First-principles data

1. löllingite (FeAs₂), under uniaxial strain of -3% in the [100] direction: r2SCAN cell volume per atom 15 Å^3/atom [lab value: unstrained FeAs2 (Pnnm): volume = 15.23 Å³/atom (diffraction)]